First-principles data

HSE06 predicts that a (010) slab of ZnMg2O3 (space group Ama2) (7.9 Å thin film) has a surface energy σ of 0.85 J m⁻².
PBEsol predicts that the (001) surface of TaNb5Mo6 (space group Immm) (6.8 Å film) has a WF of 4.67 eV.
PBEsol predicts that Bi substituting for Te (site 2 of 3) in Zn2SeTe (space group Cm) (1 in 9) has a calculated largest eigenvalue gap in the neighborhood of the Fermi level of 0.432 eV and a calculated energy gap between occupied and unoccupied states of 0.000 eV. Experimentally, undoped ZnSe0.5Te0.5 (alloy, F-43m) has a band gap of 2.12 eV.
LDA predicts that Ge2Si2C (space group Cm) (remark: doubtful: it includes the strain energy of another functional's geometry) has an E_form of 0.29 eV atom⁻¹.
PBEsol gives DyTl (space group Pm-3m) a unit-cell edge length a of 3.772 Å, a density ρ of 11.35 g/cm^3, a mean NN distance of 3.267 Å and a shortest nearest-neighbor distance of 3.267 Å. Experiment gives it a = 3.743 Å (diffraction).
WC predicts that a (100) slab of CuY2Te (space group Cmcm) (8.1 Å thin film) (remark: doubtful: it includes the strain energy of another functional's geometry) has a surface energy σ of 1.14 J m⁻².
r2SCAN predicts that S substituting for Se in La2RhSe (space group R-3m) (1 in 7) has a substitutional energy of -0.22 eV.
HISS predicts that La3Co3Bi (space group P63/m) has a density of electronic states g(E) within roughly 0.4 eV on either side of the Fermi level of 0.420 states/eV per atom, a spin polarization P close to the Fermi level of -25.22 % and a maximum atom-resolved spin moment of 1.973 μB.
PBEsol+D3 predicts that the (010) surface of K2PbSeTe (space group P21/m) (9.0 Å film) has an electron affinity χ of 2.01 eV.
HSE12s predicts that a neutral Si interstitial in SrCaZn2Si2 (space group P-3m1) (24-atom cell) has a density of electronic states g(E) within roughly 0.4 eV on either side of the Fermi level of 0.279 states/eV per atom.
PBEsol predicts that a Cl substitutional on Te (Cl_{Te}) in Pd5ScTe (space group P4/mmm) (site fraction 1/4) has a density of electronic states g(E) within roughly 0.4 eV on either side of the Fermi level of 0.383 states/eV per atom.
rev-vdW-DF2 gives SrMg2Rh (space group R3m) a density of electronic states g(E) within roughly 0.4 eV on either side of the Fermi level of 0.545 states/eV per atom.
PBEsol predicts that a (10-10) slab of Zn3Ni2IrZr3 (space group P-62m) (6.1 Å thin film) has a WF of 3.80 eV.
r2SCAN predicts that Ga3AlHf8S2 (space group P1) has a density of electronic states g(E) within roughly 0.4 eV on either side of the Fermi level of 0.548 states/eV per atom and a mixing energy relative to Hf4Ga2S and Hf4Al2S in the C2/m structure of 3.127 meV per atom.
r2SCAN predicts that a Ga substitutional on Si (Ga_{Si}) (site 5 of 6) in VTi3Si8 (space group C2) (site fraction 1/24) has a density of electronic states g(E) within roughly 0.4 eV on either side of the Fermi level of 0.318 states/eV per atom.
LDA predicts that Cu2GeSTe2 (space group Cm) has a density of electronic states g(E) within roughly 0.4 eV on either side of the Fermi level of 0.325 states/eV per atom.
r2SCAN gives a Ge substitutional on Al (Ge_{Al}) (next to 1 N) in Al3Ga2N3P2 (space group R3m) (site fraction 1/12) a unit-cell edge length a of 3.404 Å, a c lattice constant of 42.66 Å, a mean shortest interatomic distance from the doping site of 1.958 Å and a relative change in mean atomic volume of 0.394 %.
HSE12 predicts that a (110) slab of RuZr3O (space group Cmcm) (12.6 Å thin film) (remark: doubtful: it includes the strain energy of another functional's geometry) has a surface energy σ of 2.07 J m⁻².
r2SCAN predicts that a Pb substitutional on Ag (Pb_{Ag}) in Ag2RbPS2Se2 (space group C2) (site fraction 1/8) has a unit-cell edge length a of 10.75 Å, a length of lattice vector b of 6.800 Å, a c lattice constant of 7.351 Å, a doped-site bond distance d_avg, averaged over the 5 nearest neighbours of 3.030 Å and a relative change in mean atomic volume of 3.272 %.
AM05 predicts that the (100) surface of Cu3Al5 (space group C2/m) (13.9 Å film) (remark: doubtful: it includes the strain energy of another functional's geometry) has a surface energy σ of 1.43 J m⁻².
r2SCAN predicts that a (001) slab of Sn2AuPd8 (space group Immm) (17.9 Å thin film) has a surface energy σ of 1.49 J m⁻².
HSE06 predicts that a (111) slab of Ni2As (space group Fm-3m) (9.3 Å thin film) (remark: doubtful: it includes the strain energy of another functional's geometry) has a surface energy σ of 0.84 J m⁻².
PBEsol predicts that AuRb2Cs3Sb2 (space group R-3m) has a hole eff. mass (directional harmonic avg.) of 0.859 mₑ, a Hill shear modulus of 7.07 GPa, a modulus of elasticity (Hill average) of 18.40 GPa, a c11 of 29.08 GPa, a c12 of 12.01 GPa and a c13 of 4.69 GPa.
LDA predicts that a two-dimensional (2D) nanosheet of silver(I) tricyanomethanide (space group Ima2) (layer count 2) has a calculated minimum direct band gap of 3.129 eV.
HSE06 predicts that a (110) slab of VZr2N2 (space group C2/m) (12.3 Å thin film) has a WF of 2.79 eV.
r2SCAN+SOC predicts that a neutral In-on-Zr antisite defect (In_{Zr}) (8-fold site) in In3Zr5 (space group P63/mcm) (32-atom simulation cell, Zr-rich chemical potentials) has a defect formation energy of 1.54 eV.
optPBE-vdW gives a neutral Pt-on-Rh antisite defect (Pt_{Rh}) in Ga4PtRh (space group P4/mmm) (supercell of 48 atoms) (remark: doubtful) a density of electronic states g(E) within roughly 0.4 eV on either side of the Fermi level of 0.446 states/eV per atom.
PBEsol gives an As substitutional on O (As_{O}) in Ba4O3 (space group P-43m) (site fraction 1/12) (remark: doubtful) a total magnetization of the cell of 0.184 μB and a maximum atom-resolved spin moment of 0.001 μB.
PBEsol gives Sn3Ni2IrLa3 (space group P-62m) a K0 of 99 GPa.
r2SCAN predicts that O substituting for F (1-fold site) in PdF4 (space group Fdd2) (3.12% O) has a unit-cell edge length a of 9.198 Å, a length of lattice vector b of 9.391 Å, a c lattice constant of 5.816 Å, a mean shortest interatomic distance from the doping site of 1.834 Å and a relative change in mean atomic volume of 0.436 %.
HSE06 predicts that a Si substitutional on C (Si_{C}) (next to 3 Ta and 3 V) in VTa2TiC3 (space group R3m) (site fraction 1/12) has a substitutional energy of 1.83 eV.
HSE06 gives a neutral vacancy on the As sublattice (V_{As}) (site 1 of 4) in Al2Ga5As7 (space group I-4m2) (28 atoms per supercell, pure elements as reference) (remark: doubtful: it includes the strain energy of another functional's geometry) a defect formation energy of 3.35 eV.